Sn2GeSi [P-4m2] | WC | calculated E_gap: 0.00 eV
stishovite (SiO2) [P42/mnm], -1.2% uniaxial strain along [110] | DFT-PBEsol | calculated E_gap: 5.42 eV [experiment: unstrained SiO2 (P42/mnm): optical gap 8.75 eV (single crystal, 290 K, optical absorption threshold)]
wurtzite gallium mononitride [No. 186], under uniaxial strain of -2% in the [0001] direction | DFT (LDA) | calculated E_gap: 2.01 eV [experiment: unstrained GaN (wurtzite, P63mc): band gap 3.4 eV (optical)]
ordered Sc0.75Al0.25N [No. 139], under biaxial strain of +0.5% in the (001) plane | optB88-vdW | calculated E_gap: 0.39 eV
KNbS2 [P63/mmc] | DFT (r2SCAN) | calculated E_gap: 1.03 eV
sulvanite Cu3NbSe4 [P-43m] | HSEsol | calculated E_gap: 2.17 eV [experiment: optical gap 2.17 eV (from a Tauc plot for direct transitions, at an unstated temperature, by diffuse reflectance, on a powder)]
BGa2AlN4 [No. 111] | rSCAN | calculated E_gap: 3.52 eV
hexagonal trisodium phosphide, +2% biaxial strain in (0001), no Poisson relaxation | HSE06@PBE | calculated E_gap: 1.05 eV
BaAlSiH [No. 156], [0001] axis strained by -2.4%, remaining dimensions unchanged | revPBE+D3(BJ) | calculated E_gap: 0.68 eV
rock-salt rubidium bromide | DFT (LDA) | calculated E_gap: 4.16 eV [experiment: band gap 7.4 eV (rocksalt)]
B2 cobalt monoaluminide [No. 221], at a pressure of 10 GPa | WC | calculated E_gap: 0.00 eV [experiment: CoAl (Pm-3m) at ambient pressure: band gap 0 eV (metallic, no gap)]
ordered Sc0.5In0.5N [No. 156], +3.6% biaxial strain in (0001), no Poisson relaxation | GW (G0W0 from PBE) | calculated E_gap: 1.75 eV
rhombohedral GeSe [R3m] | HSE06@PBE (remark: doubtful: the step to a band edge, which was taken from another method's bands, may not hold here) | calculated E_gap: 0.29 eV [experiment: GeSe (Pnma): band gap 1.08 eV (powder, optical reflectance)]
WMoCSi [No. 25] | r2SCAN+SOC | calculated E_gap: 0.00 eV
Zr4Al2CN [P-3m1], on the lattice of Ti4Al2CN | WC | calculated E_gap: 0.00 eV
2H-carborundum [No. 186], at a pressure of 1.5 GPa | rSCAN | calculated E_gap: 2.69 eV [experiment: SiC (2H, P63mc) at ambient pressure: band gap 3.3 eV (indirect)]